First-principles data

Crystal; Space group; System; Method; Remark; Result; experimental value
hexagonal titanium dioxide; P6222, hexagonal; -; DFT (r2SCAN); without LO-TO splitting; ω_max(Γ) 990 cm^-1; TiO2 (P42/mnm): highest zone-centre phonon 828 cm⁻¹ (300 K, polarised Raman)
hexagonal NbPCl; P-6m2, hexagonal; pressurized to 1.5 GPa; vdW-DF-C09; -; V/N 18.2 Å³/atom; -